## Cd2Be2S3Se [Amm2], at 10 GPa
CAM-B3LYP results
theoretical E_gap: 5.59 eV

## tetragonal ZrSnO₄ [I4₁/a, tetragonal]
DSH results
theoretical E_gap: 5.94 eV

## tetragonal Ti₄Pt₄In₂BiSb [I4̄, tetragonal]
r2SCAN meta-GGA results
theoretical E_gap: 0.89 eV

## K5AgO2S [P4/mmm]
HSE06 hybrid DFT results
theoretical E_gap: 2.89 eV

## GeS2 [I-42d]
DFT (PBEsol) results
theoretical E_gap: 2.37 eV
measured: GeS2 (amorphous): optical gap = 3.2 eV (298 K, approximate)

## tetragonal Na₂BiH [I4mm, tetragonal]
HSE06 hybrid DFT results
theoretical E_gap: 1.00 eV

## orthorhombic GaAlB₂Sb₄ [Pmm2, orthorhombic]
GW (G0W0 from HSE06) results
theoretical E_gap: 0.64 eV

## tetragonal MnPt₈ [I4/mmm, tetragonal], +6.75% shear strain between [100] and [001]
HISS results
theoretical E_gap: 0.00 eV

## orthorhombic Cs₂Pt₃Se₄ [Fmmm, orthorhombic]
HSE06 hybrid DFT results
theoretical E_gap: 2.22 eV

## monoclinic Si [C2/m, monoclinic]
MGGAC results
theoretical E_gap: 0.84 eV
measured: Si (diamond structure, Fd-3m): band gap = 1.1 eV (0 K)

## ZnCd2Se3 [P3m1], -2% uniaxial strain along [0001]
HSE06 hybrid DFT results
theoretical E_gap: 1.65 eV
measured: unstrained ZnCd2Se3 (alloy, P63mc): band gap = 1.99 eV (295 K, photoluminescence)

## rhombohedral ScZn₃InO₆ [R3m, rhombohedral], at 2 GPa
r2SCAN+rVV10 results
theoretical E_gap: 1.84 eV

## trigonal BePb₂SSe₂ [P3̄m1, trigonal]
HSE12s results
theoretical E_gap: 0.00 eV

## HP3-SiS₂, +2.25% uniaxial strain along [110], other dimensions held
HSE06 hybrid DFT results
theoretical E_gap: 4.32 eV

## tetragonal K₂HgTe₂ [I4/mmm, tetragonal]
r2SCAN+D3(BJ) results
theoretical E_gap: 1.70 eV

## BaNb2O6 [C2/m]
HISS+SOC results
theoretical E_gap: 5.87 eV
measured: BaNb2O6 (C2221): band gap = 3.84 eV (powder, diffuse reflectance)